DFT results

SevenNet-0 (machine-learned potential) run on LiBGeO4 (I-4) (remark: without LO-TO splitting) finished: highest-frequency Γ mode without LO–TO splitting = 863 cm^-1
GFN1-xTB (tight binding) run on MoSSe, sheet, -2% biaxial strain in its plane (remark: without LO-TO splitting) finished: highest-frequency Γ mode without LO–TO splitting = 384 cm^-1
PBE+D3(BJ) run on SnO (Pmn21), applied [001]–[100] shear of +1.8% (remark: without LO-TO splitting) finished: highest-frequency Γ mode without LO–TO splitting = 463 cm^-1
PBE+D3(BJ) run on AuBr (P42/ncm), (001) in-plane biaxial strain of -1.6% (remark: without LO-TO splitting) finished: highest-frequency Γ mode without LO–TO splitting = 239 cm^-1
MACE-MPA-0 (machine-learned potential) run on Mg3Cu2O5 (R-3m) (remark: without LO-TO splitting) finished: highest-frequency Γ mode without LO–TO splitting = 519 cm^-1
MACE-MPA-0 (machine-learned potential) run on PbAl2Mn2Si (P4mm) (remark: without LO-TO splitting) finished: highest-frequency Γ mode without LO–TO splitting = 302 cm^-1
GFN1-xTB (tight binding) run on wurtzite CuCl (remark: without LO-TO splitting) finished: highest-frequency Γ mode without LO–TO splitting = 255 cm^-1 [expt.: CuCl (F-43m): highest zone-centre phonon = 166 cm⁻¹ (4.2 K, inelastic neutron scattering)]
r2SCAN meta-GGA run on Li2TaNbO6 (R-3) (remark: without LO-TO splitting) finished: highest-frequency Γ mode without LO–TO splitting = 901 cm^-1
GFN1-xTB (tight binding) run on WSSe, isolated sheet, in-plane εxx = εyy = +1.2% (remark: without LO-TO splitting) finished: highest-frequency Γ mode without LO–TO splitting = 416 cm^-1
DFT-LDA run on petedunnite (ZnCaSi2O6) (remark: without LO-TO splitting) finished: highest-frequency Γ mode without LO–TO splitting = 1043 cm^-1
PBE+D3(BJ) run on ordered Hf0.5Ti0.5Cl4 (P2), under uniaxial strain of +1.5% in the [001] direction (remark: without LO-TO splitting) finished: highest-frequency Γ mode without LO–TO splitting = 440 cm^-1
DFT (PBEsol) run on SnSi4C5 (I-4) (remark: without LO-TO splitting) finished: highest-frequency Γ mode without LO–TO splitting = 816 cm^-1
PET-MAD-S 1.6 (machine-learned potential) run on rock-salt ScAs (remark: without LO-TO splitting) finished: highest-frequency Γ mode without LO–TO splitting = 223 cm^-1
PET-OMat-S (machine-learned potential) run on CoBr2, isolated sheet (remark: without LO-TO splitting) finished: highest-frequency Γ mode without LO–TO splitting = 190 cm^-1
DFT (PBEsol) run on MoSe2, sheet, +2.4% uniaxial strain in its plane, at right angles to a shortest lattice vector, other dimensions held (remark: without LO-TO splitting) finished: highest-frequency Γ mode without LO–TO splitting = 352 cm^-1
rev-vdW-DF2 run on SnZnPt2 (F-43m), at 8 gigapascals (remark: without LO-TO splitting) finished: highest-frequency Γ mode without LO–TO splitting = 163 cm^-1